Computed values

PaOS (space group P4/nmm, no. 129)
functional: GGA-PBE
density: 9.41 g cm⁻³
energy relative to competing phases: -74 meV/atom
E_coh: 7.05 eV/atom
N(E_F): 1.14 per eV per atom
experiment: density = 9.44 g/cm³ (X-ray)

SrCN2 (space group I4/mcm)
functional: r²SCAN+rVV10
V/N: 14 Å³/atom
experiment: SrCN2 (R-3m): volume = 17.12 Å³/atom (293 K, diffraction)